According to r²SCAN, Tl2CO3 (R32) has a volume of 21 Å³/atom.
At the r2SCAN+U+rVV10 level, BrOV (Pmmn, no. 59) shows a volume of 18 Å³/atom. In experiments on it, the volume is 17.92 Å³/atom (diffraction).
According to r2SCAN+U, K3TiF6 (P21/c) has a volume of 17 Å³/atom.
According to r²SCAN, Zr3Os3BeSi2 (P-62m) has a volume of 15 Å³/atom.
According to r²SCAN, O2S2Sc2Zr (P6_3/mmc, no. 194) has a volume of 15 Å³/atom.
According to GGA-PBE, Ba2O6Xe (Fm-3m, no. 225) has a volume of 17 Å³/atom.
According to rev-vdW-DF2, Cl2HK (P6_3/mmc, no. 194) has a volume of 29 Å³/atom.
According to r2SCAN+U, Co2LaO6Tl (P2_1, no. 4) has a volume of 11 Å³/atom.
According to GGA-PBE, Hf2O7W (C222_1, no. 20) has a volume of 14 Å³/atom.
According to r²SCAN, Ba2Ca3AuSb3 (P63cm) has a volume of 34 Å³/atom.
At the r²SCAN level, HNiTi (Pmma, no. 51) shows a volume of 9 Å³/atom.
At the r²SCAN level, Mn2O4Zn (Fddd, no. 70) shows a volume of 11 Å³/atom. In experiments on Mn2O4Zn (I41/amd), the volume is 10.80 Å³/atom (diffraction).
According to r²SCAN, Na3O4V (Pmn2_1, no. 31) (non-spin-polarized) has a volume of 15 Å³/atom.
At the r2SCAN+rVV10 level, KNaSe (P-62m, no. 189) shows a volume of 28 Å³/atom. In experiments on KNaSe (Pnma), the volume is 28.00 Å³/atom (diffraction).
According to r2SCAN+rVV10, cubic BiK3 has a volume of 39 Å³/atom. When BiK3 (P63/mmc) is measured, the volume is 45.17 Å³/atom (diffraction).
According to optB86b-vdW, Bi2O2S (P4/nmm) has a volume of 19 Å³/atom.
According to r2SCAN+rVV10, CaGa2O7Sb2 (R32, no. 155) has a volume of 16 Å³/atom.
At the r²SCAN level, chalcopyrite BeCN2 (I-42d) shows a volume of 6 Å³/atom.
According to r²SCAN, TaGa3 (I4/mmm) has a volume of 16 Å³/atom. As measured, TaGa3 (I4/mmm) has a volume of 16.05 Å³/atom (diffraction).
According to r²SCAN, N2SiSr (P2_1/c, no. 14) has a volume of 14 Å³/atom. As measured, it has a volume of 13.71 Å³/atom (150 K, diffraction).
According to r²SCAN, LuSeI (Pmmn) has a volume of 36 Å³/atom.
At the r2SCAN+U level, CoLiO4P (I-42d, no. 122) shows a volume of 9 Å³/atom. As measured, CoLiO4P (Pnma) has a volume of 10.15 Å³/atom (243 K, diffraction).
At the r²SCAN level, Cu4Na3O8 (P-1, no. 2) shows a volume of 12 Å³/atom.
At the r2SCAN+U level, MnClF (P21/c) shows a volume of 17 Å³/atom.